Formula; Space group; System; experiment; Theory; Remark; Result
TiRu2Ni; P4/mmm; -; -; WC; -; "density of states N(E) averaged over approximately EF ± 0.2 eV 0.995 states/eV per atom; mean magnitude of the group velocity on the Fermi surface 3.904 10⁵ m/s"
Mg2HgZnTe4; Cm, no. 8; -; -; PBEsol; -; average of the 4 shortest interatomic distances from the Hg site 2.807 Å
ScHfFeGe2; C2/m; -; -; GAM; -; density of states N(E) averaged over approximately EF ± 0.2 eV 0.736 states/eV per atom
Au3Ni4In2; C2/m, no. 12; +2% (001) biaxial strain; -; r²SCAN; -; "maximum distance from In to its first-shell neighbors 2.913 Å; (001) out-of-plane strain -2.024 %"
monoclinic ferrocene (C10H10Fe); -; under 1 GPa; C10H10Fe (P21/c) at ambient pressure: highest zone-centre phonon 3101 cm⁻¹ (single crystal, 295 K, ATR-FTIR); r2SCAN+D3(BJ); without LO-TO splitting; maximum zone-center phonon frequency (no LO-TO splitting) 3264 cm⁻¹
Ti2Mo5Co; Pmmm, no. 47; +1% [100] uniaxial strain; -; PBEsol+DMFT; -; "long-time d-shell moment in the paramagnet (maximum over sites) 0.500 μ_B; largest instantaneous d-electron local moment 1.766 μ_B; quasiparticle mass enhancement 1.347"
Nb2NiSb; P21/m; on the lattice of Nb2NiAs; -; r²SCAN; -; "mean nearest-neighbour distance 2.437 Å; average of the 2 shortest interatomic distances from the Sb site 2.376 Å"
rock-salt InN; Fm-3m; on the lattice of HfN; unstrained InN (P63mc): band gap 0.69 eV; LDA; -; theoretical band gap Eg 0.71 eV
HfZr2Ni4Ge4; Immm; -; -; PBEsol; -; theoretical band gap Eg 0.00 eV
K2NbCl2Br4; C2/m, no. 12; under 0.5 GPa; -; MS-B86bl; -; density of states N(E) averaged over approximately EF ± 0.2 eV 1.012 states/eV per atom
Mn3Fe2Co2; R3m; -; -; r²SCAN; -; theoretical band gap Eg 0.00 eV
ZnN6; C2; -; -; DD-r2SCANH; -; theoretical band gap Eg 6.88 eV